orthorhombic Cr3SiB4(001) [Pmmm]
functional: r²SCAN
electron work function: 4.84 eV

Li4CoGa2 [R-3m], (0001) surface
functional: r²SCAN
γ_surf: 0.58 J/m^2

Fe3Pd [Fm-3m]
functional: r²SCAN
enthalpy of formation: 0.02 eV per atom

TaMo2 [P-3m1], spin-orbit: if heavy
functional: Ziman's formula (on r²SCAN's electron-phonon coupling, with PBEsol's spin-orbit correction)
(1/ρ)(dρ/dT) of the phonon-limited resistivity at 300 K in r2SCAN with any SOC correction: 0.378 % per K

orthorhombic LaMg7Al5(011) [Imm2]
functional: r²SCAN
γ_surf: 0.90 J/m^2

Bi12GeO20 [I23]
functional: HSE
calculated smallest direct band-gap energy Eg,dir: 4.03 eV
calculated band gap in the presence of spin-orbit coupling: 3.35 eV
calculated density: 9.04 g/cm3
E_compound − E_competing phases: -5 meV atom⁻¹
experimental value: band gap 3.25 eV (optical), density 9.2 g/cm³ (cubic, single crystal)

CaMo2O7 [P21]
functional: HSE
remark: without LO-TO splitting
highest Γ-point phonon frequency: 1041 cm^-1

orthorhombic BiInO2 [Cmcm]
functional: r²SCAN+rVV10
calculated density: 8.49 g/cm3
E_compound − E_competing phases: 200 meV atom⁻¹
cohesive energy: 4.00 eV per atom
Fermi-level density of states: 0.27 per eV per atom

Ge4Mo3N9 [P63/mmc]
functional: r²SCAN
average volume per atom: 11.3 Å³ per atom

monoclinic AlGeO2N(110) [Cc]
functional: r²SCAN
remark: may be polar
γ_surf: 1.84 J/m^2

orthorhombic AlGe2AsO8 [Immm]
functional: r²SCAN
calculated density: 5.68 g/cm3
E_compound − E_competing phases: 13 meV atom⁻¹
cohesive energy: 5.06 eV per atom

trigonal Ga2AlP3 [P3m1]
functional: r²SCAN
enthalpy of formation: -0.60 eV per atom

orthorhombic AgAu4I3Br2 [C2221]
functional: HSEsol
high-frequency dielectric constant ε∞: 4.97
lowest optical phonon frequency at Γ: 17 cm^-1
highest optical phonon frequency for q → 0 including the nonanalytic term: 234 cm^-1

PaTa2B3O12 [P-1]
functional: r²SCAN
highest principal lattice thermal conductivity (LTC) at 300 K from an r2SCAN phonon BTE calculation: 14.82 W/m·K

tetragonal Al2SeO6 [P42/mnm], temperature: 300
functional: r²SCAN
highest principal lattice thermal conductivity (LTC) at 300 K from an r2SCAN phonon BTE calculation: 42.50 W/m·K
isotope-pure κph at T = 300 K, averaged over directions (BTE, r2SCAN): 39.01 W/m·K
four-phonon contribution to the total scattering rate of heat-carrying phonons at 300 K (BTE, r2SCAN): 1.9 %
r2SCAN BTE mean free path Λ50 at 50% thermal conductivity accumulation at 300 K: 74.5 nm
r2SCAN phonon thermal conductivity in the a direction at 300 K from Boltzmann transport theory: 35.57 W/m·K
phonon thermal conductivity along b at 300 K from r²SCAN Boltzmann transport calculations: 35.57 W/m·K

rhombohedral YbFe3NiSb12 [R-3]
functional: r²SCAN
remark: the magnetic order is undecided
magnetic moment: 0.10 μB/atom

trigonal MgZnO2 [P3m1]
functional: HSE
calculated smallest direct band-gap energy Eg,dir: 3.53 eV
calculated density: 4.26 g/cm3
E_compound − E_competing phases: 42 meV atom⁻¹
experimental value: MgZnO2 (alloy, P63mc): band gap 4.5 eV (film)

monoclinic ZnN2O2F4(011) [P21/c]
functional: r²SCAN+rVV10
γ_surf: 0.28 J/m^2

monoclinic ZrTiO4 [Pc]
functional: DD-r²SCANH with spin-orbit coupling
energy by which the lowest direct gap exceeds the band gap with the DD-r2SCANH functional: 0.07 eV

rhombohedral LuBi3O6 [R3], wavelength: 193
functional: HSE06 with independent particles, at long wavelengths
zero-frequency refractive index n(0) from HSE06 bands in the IPA: 2.29
zero-frequency IPA birefringence from the HSE06 band structure: 0.034

wurtzite FeN [P63mc], (10-10) surface, no spin
functional: GGA-PBEsol
electron work function: 4.53 eV

rhombohedral Zn3Ga4 [R-3]
functional: r²SCAN
calculated density: 6.98 g/cm3
E_compound − E_competing phases: 111 meV atom⁻¹
cohesive energy: 2.14 eV per atom
Fermi-level density of states: 0.32 per eV per atom

fergusonite SmNbO4
functional: an optimally tuned hybrid (PBE-based)
remark: 4f levels left out
calculated difference between the minimum direct gap and the fundamental gap with the optimally tuned hybrid functional: 0.10 eV
tuned short-range Fock exchange fraction α: 23.6 %
Wannier function spread (tuning orbital): 1.11 Å²

Sc4As3Se [Cmmm]
functional: r²SCAN
enthalpy of formation: -1.70 eV per atom

Lu2CoMnO6 [P21/c]
functional: r²SCAN+U
modulus of elasticity in shear: 87 GPa
Young's modulus: 228 GPa

tetragonal CdZnSe2 [I-42d]
functional: r²SCAN+rVV10
modulus of elasticity in shear: 21 GPa
Young's modulus: 56 GPa

monoclinic BaPbV2O7 [Pc]
functional: DD-r²SCANH with spin-orbit coupling
energy by which the lowest direct gap exceeds the band gap with the DD-r2SCANH functional: 0.03 eV

β-Al2TiO5 [Cmcm]
functional: a learned potential, harmonic, on a structure that the potential relaxed and DFT didn't
lowest Γ-point optical phonon frequency from a machine-learned potential (negative if imaginary): 171 cm^-1
MLIP highest zone-center phonon frequency without the non-analytical correction: 920 cm^-1
MLIP-predicted frequency of the softest cell-doubling mode (negative for an unstable mode): 91 cm^-1
imaginary soft-mode frequency from an ML potential (most negative value, 0 if none): 0 cm^-1
phonon ω_max (MLIP): 1007 cm^-1
average phonon frequency from a machine-learning interatomic potential: 466 cm^-1

beta-HfB2O5
functional: r²SCAN
average volume per atom: 8.5 Å³ per atom

rhombohedral NaSnS2 [R-3m]
functional: r²SCAN+rVV10
a-axis plasma energy ħω_p: 3.49 eV
b-axis plasma frequency: 3.49 eV
unscreened plasma frequency along c: 2.10 eV
largest principal value of the plasma frequency tensor: 3.49 eV

Li2Ni3Co3TiO9 [P31m]
functional: r²SCAN
modulus of elasticity in shear: 86 GPa
Young's modulus: 223 GPa

Sc3Zr3TaN8 [R-3m]
functional: r²SCAN
lowest of the three principal plasma energies: 4.54 eV
ratio of the second-largest to the largest principal plasma energy: 1
fraction of incident solar radiation absorbed by a flat surface: 57 %
light transmittance τv of a layer of thickness 10 nm under daylight illumination: 87 %
negative of the ratio of the real to the imaginary part of the permittivity at 633 nm: 0.00
reflectivity at 633 nm: 6 %